First-principles data

SnSi5C6 (P3m1) (-3% uniaxial strain along [0001]) was studied in HSEsol, where its calculated minimum direct band gap equals 3.265 eV.
Within AM05, BaSrTi2O6 (P4/mmm) (-2.4% uniaxial strain along [110]) is found to have a hole effective mass (harmonic mean over directions) of 1.149 m₀.
Within LDA, InB<sub>5</sub>P<sub>2</sub>Sb<sub>4</sub> (P3m1) (remark: doubtful: it includes the strain energy of another functional's geometry) is found to have a formation enthalpy of 0.3 eV per atom.
ordered BaSnSe1.5Te1.5 (#187) (at 2 GPa) was studied in PBE, where its V/N equals 32 A^3/atom.
2H-CuInO<sub>2</sub> (P6<sub>3</sub>/mmc) (+2.4% equibiaxial strain in (0001)) was studied in HSE06, where its calculated band gap equals 1.4 eV.
Within rigid-ion Morse (force field), Ruddlesden-Popper Sr<sub>2</sub>TiO<sub>4</sub> (+0.75% equibiaxial strain in (100)) is found to have a lowest Γ-point phonon frequency excluding acoustic modes (imaginary reported as negative) of 106.9 cm⁻¹.
Within PBE, MgCuZn<sub>4</sub>O<sub>6</sub> (P3m1) (-1.5% equibiaxial strain in (0001)) is found to have a highest spin moment of any atom of 0.299 μB, an elastic strain energy of 3.693 meV/atom and an average in-plane stress (σ<sub>xx</sub> + σ<sub>yy</sub>)/2 (tensile > 0) of -3.161 GPa.
Within LDA, Pb<sub>2</sub>BiTaO<sub>6</sub> (Amm2) (+2.4% equibiaxial strain in (001)) is found to have a conduction-band effective mass of 0.58 m₀.
GaAuSb (P4/nmm) was studied in r2SCAN+rVV10, where its V/N equals 23 A^3/atom.
Within PBEsol, ordered SrHf<sub>0.5</sub>Zr<sub>0.5</sub>O<sub>3</sub> (P4/mcc) is found to have a ρ<sub>calc</sub> of 6.609 g/cc, an average nearest-neighbour interatomic distance of 2.174 angstrom, an a of 5.726 angstrom and a unit-cell edge length c of 8.290 angstrom.
Pb<sub>2</sub>ZnH<sub>6</sub> (I4/mmm) was studied in PBEsol (remark: doubtful), where its average of the 2 shortest interatomic distances from the Zn site equals 1.779 angstrom.
Within PET-OMat-S (machine-learned potential), TaNbRe2 (C2/m) is found to have a lowest Γ-point phonon frequency excluding acoustic modes (imaginary reported as negative) of 76.06 cm⁻¹.
scheelite-type HfGeO<sub>4</sub> was studied in PBE0@PBE, where its calculated band gap equals 7.0 eV.
Within SCAN, Ag<sub>2</sub>CuSn (P2<sub>1</sub>/m) (-1.5% equibiaxial strain in (010)) is found to have a density of electronic states g(E) within roughly 0.2 eV on either side of the Fermi level of 0.244 states/eV per atom.
Within PBE, GeIn<sub>2</sub>S<sub>2</sub>Te<sub>2</sub> (I-4m2) is found to have a V/N of 26 A^3/atom.
When ScCo3B2 (P6/mmm) is measured, the volume is 10.27 Å³/atom (diffraction). ScCo<sub>3</sub>B<sub>2</sub> (P6/mmm) was studied in PBEsol, where its V/N equals 10 A^3/atom.